DFT results

[an independent-particle absorption spectrum (r2SCAN, shifted to HSE06's gap)] Y3Sc2Ga3O12 in Ia-3d: optical birefringence at λ = 589 nm (provided ħω is below the direct bandgap) = 0.000, refractive index at 589 nm (for photon energies below the direct gap) = 1.93, calculated absorption onset offset E_onset − Eg = 0.02 eV, Δn at 589 nm = 0.000, index of refraction at 589 nm = 1.932; vs experiment: refractive index 1.93 (garnet, at 1060 nm)
[r2SCAN+rVV10] YGaS3 in Cmc21: formation energy per atom = -1.58 eV/atom
[r2SCAN+rVV10, with independent particles] La4Pd3Te in No. 194: imaginary refractive index k of the film at 365 nm = 1.99, n_film(365 nm) = 2.44
[DFT (LDA)] UNi4Al in No. 216: net magnetic moment μ = 0.00 μB per atom
[DFT-HSE06] BiInTa2O8 in No. 13: calculated band-gap energy = 4.49 eV
[r2SCAN with spin-orbit coupling] Au4InSb3 in No. 187: magnitude of E_node − EF for the nearest Weyl or Dirac node (r2SCAN) = 0.55 eV, momentum-space distance between the Weyl points closest to the Fermi energy, calculated with r2SCAN = 0.063 Å⁻¹
[r2SCAN+rVV10] Bi3Te2S2 in No. 12: V/N = 32.1 A^3/atom
[r2SCAN+rVV10] HfSeS in No. 156: phonon thermal conductivity κph in the direction where it is highest, from the Boltzmann equation with r2SCAN at room temperature = 14.50 W/m-K
[DFT-r2SCAN] Na2Pd6P in Fm-3m, (211) surface: γ_surf = 1.35 J/m2
[DFT-HSE06] Ba3WO6 in No. 225: calculated band-gap energy = 4.12 eV
[PBE0] CaNb2O4 in No. 57: V/N = 12.4 A^3/atom; vs experiment: volume 12.55 Å³/atom (diffraction)
[r2SCAN+rVV10] rock salt SnTe: formation energy per atom = -0.28 eV/atom; vs experiment: formation enthalpy -60.7 kJ/mol, or -0.315 eV/atom (298 K)
[DFT-PBEsol] FeB in No. 141: mean spin polarisation of the phonon-limited current = 34 %, largest phonon-limited transport spin polarisation along any direction = 47 %, magnitude of the mean spin polarization P of the phonon-limited conductivity = 34 %, e-ph-limited resistivity at room temperature, minimised over current direction = 20.76 μΩ·cm
[DFT-r2SCAN] TiV2Cr in No. 71, (112) surface: γ_surf = 2.25 J/m2
[an optimally tuned hybrid with spin-orbit coupling] hafnon (HfSiO4): calculated band-gap energy = 8.54 eV; vs experiment: HfSiO4 (amorphous): band gap 6.0 eV
[r2SCAN+rVV10] BaYAgTe3 in No. 63: V/N = 32.2 A^3/atom; vs experiment: volume 31.42 Å³/atom (diffraction)
[DFT-r2SCAN] CoMn2O4 in No. 141: V/N = 10.7 A^3/atom
[DFT-r2SCAN] Li2TiSiO5 in P4/nmm: shear modulus G = 69 GPa, elastic modulus = 171 GPa
[r2SCAN+rVV10] Sc3SiTe2 in No. 12, (10-1) surface: γ_surf = 0.72 J/m2
[DFT-r2SCAN] Zr4PbC3 in No. 166: V/N = 15.9 A^3/atom
[DFT-r2SCAN] CaCu5-type YCu5, (0001) surface: γ_surf = 1.57 J/m2
[DFT-r2SCAN] Mn3Fe in No. 47, (012) surface: γ_surf = 1.92 J/m2
[DFT-r2SCAN] SrSn3S4 in No. 166: formation energy per atom = -0.88 eV/atom
[the bands' velocities (r2SCAN, with PBEsol's spin-orbit correction)] Ta2Ga3Al3 in P-4m2: ħω_p (r2SCAN, incl. any SOC correction) = 1.65 eV